Simulation summary

Crystal; Symmetry; Method; V/N [Å³ per atom]; observed
Bi₂S₃Sb₂Te₃; Cm; PBE+D3(BJ); 28.6; -
Cd2HgSeTe2; Imm2; DFT-PBE; 34.3; -
chalcopyrite CuInSe₂; -; MACE-MPA-0 (machine-learned potential); 25.4; volume = 24.26 Å³/atom (diffraction)
HgCdSTe; P3m1; PET-OMat-S (machine-learned potential); 31.4; -